r²SCAN+D3(BJ) predicts that C5FeO5 in C2/c has a volume of 15.0 Å³/atom. In experiments on C5FeO5 (C2/c), the volume is 16.01 Å³/atom (diffraction).
DFT (r2SCAN) predicts that monoclinic Al6NiCu3Co2 in Pm has a volume of 12.1 Å³/atom.
SevenNet-l3i5 (machine-learned potential) predicts that Pb3P2Se6 in P-3 (+1% uniaxial strain along [1-100]) has a volume of 29.7 Å³/atom.
DFT (LDA) gives rhombohedral Bi2CaS4 in R-3m an elastic constant C13 of 38.56 GPa, an elastic constant C33 of 70.24 GPa, an elastic constant C44 of 42.90 GPa and a Poisson's ratio (Hill average) of 0.256.
DFT (r2SCAN) predicts that rhombohedral ScGa2B2N5 in R3m has a volume of 9.8 Å³/atom.
r²SCAN+D3(BJ) predicts that hexagonal HgP2 in P6_3/mmc (+2% isotropic strain within the (0001) plane) has a volume of 23.1 Å³/atom.
DFT-PBEsol gives monoclinic Au2PtLa in C2/c (uniaxial strain ∥ [100]: +1.6%) a volume of 21.2 Å³/atom.
SCAN gives Tl5Br4I in C2/m a calculated band gap of 2.44 eV.